Simulation summary

[PET-MAD-S 1.6 (machine-learned potential)] Fr2KH3 (#139): Voigt–Reuss–Hill shear modulus = 7.14 GPa, Young's modulus (Voigt–Reuss–Hill average) = 18.13 GPa, elastic constant C11 = 26.60 GPa, elastic constant C12 = 8.83 GPa, elastic constant C13 = 8.22 GPa, elastic constant C33 = 16.83 GPa
[PBEsol] calcite-type ScBO3 (R-3c): Voigt–Reuss–Hill shear modulus = 80.77 GPa, Young's modulus (Voigt–Reuss–Hill average) = 209.6 GPa, elastic constant C11 = 339.6 GPa, elastic constant C12 = 137.1 GPa, elastic constant C13 = 113.4 GPa, elastic constant C33 = 203.9 GPa
[AM05] Li3In (#225), at p = 3 GPa (remark: without LO-TO splitting): highest-frequency Γ mode without LO–TO splitting = 424 1/cm
[HSE06] Zn4SeSPo2 (#82): calculated bandgap = 1.24 eV
[HSE06] TeSe3O (#1), (010)-plane biaxial strain: -1%: frequency of the lowest Γ-point optical mode (negative values denote imaginary frequencies) = 32.35 1/cm
[r2SCAN] RbLiZnO2 (#12): length of lattice vector a = 10.84 angstrom, b-axis lattice constant = 3.380 angstrom, c-axis length = 8.401 angstrom, mass density = 4.623 g/cm3, mean nearest-neighbour distance = 2.147 angstrom, ∠(a, c) of the conventional cell = 117.7 degrees
[r2SCAN] PbSnSSe (#160), at p = 2 GPa (remark: doubtful: the gap is so narrow that the bands may be crossed or inverted): calculated bandgap = 0.09 eV
[HISS] Mo3Ni (#223): mean atomic volume = 14.0 Å^3/atom
[PBEsol] SrLaAgIn (#216): B0 = 44 GPa
[r2SCAN+D3(BJ)] magnesium metastannate (MgSnO3) (#11): frequency of the lowest Γ-point optical mode (negative values denote imaginary frequencies) = 89.06 1/cm
[PBE0] Ca2MoSeO8 (#82) (remark: doubtful: it includes the strain energy of another functional's geometry): mixing enthalpy with respect to I41/a CaMoO4 and I41/a CaSeO4 = -2.051 meV per atom
[LDA] germanium(II) sulfide (GeS) (#156) (remark: without LO-TO splitting): highest-frequency Γ mode without LO–TO splitting = 348 1/cm
[PBEsol] Cu2GeSSe2 (#36): B0 = 74 GPa
[HISS] MoGeSi (#22): N(E) within ~0.2 eV of EF = 0.118 states/eV per atom
[SCAN0] Ca2AuAs (#160): calculated minimum vertical band gap = 1.716 eV
[PBEsol] Zr2ZnAl (Pmmm): calculated bandgap = 0.00 eV
[LDA] Al2S2Se (#44), keeping the Ga2S2Se lattice: calculated bandgap = 0.92 eV
[HSE06] RbO3Cl (#160), keeping the CsO3Cl lattice: calculated bandgap = 6.97 eV
[r2SCAN] Ti4Fe (#87): mean atomic volume = 15.3 Å^3/atom
[HSE06+BSE] Ga3AlN4 (R3m): RI at 589 nm (incl. excitons) = 2.351
[PET-OMat-S (machine-learned potential)] kesterite-type copper zinc tin selenide, (100)-plane biaxial strain: +1% (remark: without LO-TO splitting): highest-frequency Γ mode without LO–TO splitting = 208 1/cm; vs experimental value: unstrained Cu2ZnSnSe4 (I-4): highest zone-centre phonon 236 cm⁻¹ (powder, Raman)
[r2SCAN+rVV10] Bi2Br4ICl (Cm): mean atomic volume = 36.1 Å^3/atom
[r2SCAN] LaAg2Al2 (#139), +1.5% biaxial strain in (110), no Poisson relaxation: N(E) within ~0.2 eV of EF = 0.582 states/eV per atom, strain energy = 5.337 meV per atom, average in-plane stress (tensile positive) = 2.511 GPa
[PET-OMat-S (machine-learned potential)] Sn2Si3 (#8): frequency of the lowest Γ-point optical mode (negative values denote imaginary frequencies) = 44.16 1/cm